intermetallic TiMg (P4/nmm) by PET-MAD-S 1.6 (machine-learned potential) (remark: without LO-TO splitting) => top optical phonon 274 cm-1
Ga₂PN (P4/mmm), (001) in-plane biaxial strain of +1.2% by DFT-PBEsol (remark: without LO-TO splitting) => top optical phonon 406 cm-1
intermetallic TiTa₄Mo (C2/m), -1.5% axial strain in the [100] direction by EAM (force field) (remark: without LO-TO splitting) => top optical phonon 242 cm-1
RbNaCdSe2 (I-4m2) by DFT-PBEsol (remark: without LO-TO splitting) => top optical phonon 239 cm-1
ruthenium hafnium germanide Ru₂HfGe₂ (I4/mmm) by DFT-PBEsol (remark: without LO-TO splitting) => top optical phonon 326 cm-1
Sn₂Si₃C₄Ge (I-4m2) by DFT-HSE06 (remark: without LO-TO splitting) => top optical phonon 749 cm-1
Mg2Si (Fm-3m), +2% biaxial strain in the (111) plane, other dimensions held by DFT-r2SCAN (remark: without LO-TO splitting) => top optical phonon 280 cm-1; vs lab value: unstrained Mg2Si (Fm-3m): highest zone-centre phonon = 266.9 cm⁻¹ (300 K, infrared-active TO mode)
intermetallic CoIn (Pm-3m) by MACE-MPA-0 (machine-learned potential) (remark: without LO-TO splitting) => top optical phonon 181 cm-1
D022 VNi₃, +0.8% axial strain in the [001] direction by MEAM (force field) (remark: without LO-TO splitting) => top optical phonon 423 cm-1
Zn₄SSeTe₂ (Amm2) by PET-OMat-S (machine-learned potential) (remark: without LO-TO splitting) => top optical phonon 244 cm-1
MgGeSnS₃ (P3m1) by DFT-PBEsol (remark: without LO-TO splitting) => top optical phonon 284 cm-1
Cd2Zn4S3Se3 (P3m1) by Stillinger-Weber (force field) (remark: without LO-TO splitting) => top optical phonon 432 cm-1